| compound | symmetry | case | method | remark | magnetic moment per atom [Bohr magnetons per atom] | experimental value |
|---|---|---|---|---|---|---|
| Fe2 Ni9 Pt1 | #123 | - | r2SCAN meta-GGA | - | 1.08 | - |
| CeInOSe2 | P4/nmm | - | DFT (PBEsol) | - | 0.09 | - |
| Au1 Eu2 Sb3 Zn2 | #194 | under 0.5 GPa pressure | HSE06 hybrid DFT | - | 1.75 | - |
| L10 CoPt | #123 | - | DFT (PBEsol) | - | 1.10 | net moment 1.2 μB/atom |
| Tm2O2Se | P-3m1 | on the lattice of Tm2O2S | HSE06 hybrid DFT | - | 0.80 | - |
| Al1 Co3 Ni3 Ru1 | #160 | - | r2SCAN meta-GGA | - | 1.00 | - |
| Mn4FePtPd4 | P4mm | - | AM05 | not the ground state | 2.07 | - |
| Co1 Ir7 | #225 | - | BLYP | - | 0.14 | - |
| Co1 Ir1 Os4 Si2 | #115 | cell parameters taken from Mo₄IrCoSi₂ | DFT-LDA | - | 0.20 | - |
| Fe6 Ge1 Sn1 | #123 | - | DFT (PBEsol) | - | 1.58 | - |
| Au6Mn5 | Immm | at 8 GPa | r2SCAN meta-GGA | - | 0.39 | - |
| Co2 Ru3 | #139 | - | r²SCAN-L | - | 0.61 | - |
| La2CrCu3P4 | P-4m2 | - | LDA+SOC | - | 0.41 | - |
| Fe1 Ga1 N1 Ni2 | #123 | - | HSE06 hybrid DFT | - | 0.48 | - |
| Br3 Ce1 | #176 | - | HSE06 hybrid DFT | - | 0.25 | - |
| Ba2CoLiN | P4/mmm | on the lattice of Ba2CoAgN | DFT (PBEsol) | - | 0.00 | - |